## Sc$_3$InN$_4$ (No. 65)
r2SCAN+SOC results
cell volume per atom: 12 A^3/atom

## Zn$_2$As$_2$O$_7$ (No. 12)
r2SCAN results
cell volume per atom: 12 A^3/atom
experiment: Zn2As2O7 (C2/c): volume = 12.13 Å³/atom (240 K, diffraction)

## Ge9Sn (R3m)
PET-MAD-S 1.6 (machine-learned potential) results
cell volume per atom: 24 A^3/atom

## MgCuSn$_2$H$_6$ (No. 38)
rev-vdW-DF2 results
cell volume per atom: 14 A^3/atom